{"formula": "VSnSe4", "sg": "P2/m", "xc": "HSEsol", "calculated band gap [eV]": 0.00}
{"formula": "Sr2IrCu3Ga4", "sg": "P-4m2, tetragonal", "case": "neutral Cu on the Ga site (site 3 of 3), 30-atom supercell, referenced to the pure elements", "xc": "BEEF-vdW", "remark": "doubtful: it includes the strain energy of another functional's geometry", "defect formation energy [eV]": 1.00}
{"formula": "Au2Cu2Sn(100) surface", "sg": "P4/mbm, tetragonal", "case": "6.9 Å thick layer", "xc": "HSE06", "remark": "doubtful", "work function [eV]": 4.22}
{"formula": "ilmenite zinc tin trioxide", "case": "Zn-site In, 1 out of 8", "xc": "HSE06", "calculated widest gap near the Fermi level [eV]": 2.831, "calculated gap between filled and empty levels [eV]": 0.000, "experimental value": "undoped ZnSnO3 (R-3): band gap 3.7 eV (powder, optical absorption)"}
{"formula": "FeCo3Ni8", "sg": "P-31m, trigonal", "xc": "GGA-PBEsol", "elastic constant C13 [GPa]": 128.8, "elastic constant C33 [GPa]": 435.1, "elastic constant C44 [GPa]": 92.00, "largest spin moment on one atom [μB]": 2.724, "Poisson's ratio (Hill average)": 0.297, "longitudinal speed of sound in a polycrystal [km/s]": 6.370}
{"formula": "Ta2MoS5Se", "sg": "Cm, monoclinic", "case": "2D form, layer count 1", "xc": "rVV10", "cleavage energy [J/m2]": 0.47}
{"formula": "α-germanium(II) sulfide", "case": "S-site Si, 12.5% Si substitution", "xc": "TASK", "calculated gap between filled and empty levels [eV]": 0.000}
{"formula": "MgZnO2", "sg": "P2/m, monoclinic", "case": "neutral F interstitial defect, 32-atom supercell", "xc": "AK13", "remark": "doubtful", "net spin moment of the cell [μB]": 0.498, "largest spin moment on one atom [μB]": 0.216}
{"formula": "nickel(II) diselenite", "sg": "C2/c, monoclinic", "case": "neutral vacancy on the O sublattice (site 1 of 3), 32-atom supercell", "xc": "PBEsol+U", "net spin moment of the cell [μB]": 0.000, "largest spin moment on one atom [μB]": 1.783}
{"formula": "NaLiAl2Se4", "sg": "I-4, tetragonal", "xc": "LDA+SOC", "hole mass (harmonic mean over directions) [m_e]": 0.568}
{"formula": "TlHCl2", "sg": "P2_1/m, monoclinic", "case": "Tl-site In, 1 out of 8", "xc": "RS-DDH", "calculated widest gap near the Fermi level [eV]": 4.856, "calculated gap between filled and empty levels [eV]": 4.856}
{"formula": "GaAlNAs", "sg": "P222_1, orthorhombic", "case": "neutral vacancy on the As sublattice, 32-atom supercell", "xc": "rMS-RPBEl", "density of states within about 0.4 eV of the Fermi level [states/eV per atom]": 0.138}
{"formula": "Y6Ga2Al", "sg": "P-62m, hexagonal", "xc": "LDA", "density of states within about 0.2 eV of the Fermi level [states/eV per atom]": 1.491}
{"formula": "ScHf2N3", "sg": "P-3m1", "case": "(10-10) surface, 5.5 Å film", "xc": "SOGGA", "remark": "doubtful: it includes the strain energy of another functional's geometry", "surface energy [J/m2]": 3.40}
{"formula": "Rb5Cl4I", "sg": "I4/mmm, tetragonal", "xc": "GGA-PBEsol", "lowest optical phonon at the zone centre (negative if imaginary) [cm⁻¹]": 19.46, "mean electronic relative permittivity": 2.486, "long-wavelength refractive index (mean over directions)": 1.577, "birefringence (extraordinary less ordinary index)": -0.007}
{"formula": "Ti3VC2P2", "sg": "P3m1", "case": "Nb substituting for V, 1 in 4", "xc": "BEEF-vdW", "remark": "doubtful: it includes the strain energy of another functional's geometry", "substitution energy [eV]": -0.17}